DFT results

compound & symmetry & system & theory & result & experiment \\
\hline
AuPt₃Sb₈ & R3̄ & Sn_Sb (next to 1 Au, 2 Pt and 1 Sb), 1 in 16 & hybrid DFT (HSE06) & N(E) within ~0.4 eV of EF 0.198 states/eV per atom & - \\
Co2Si-type SnPd₂ & - & - & DFT (r2SCAN) & unit-cell parameter a 5.703 Å; unit cell dimension b 4.338 Å; cell length c 8.150 Å & a = 5.662 Å (X-ray diffraction, on the paper's own axes) \\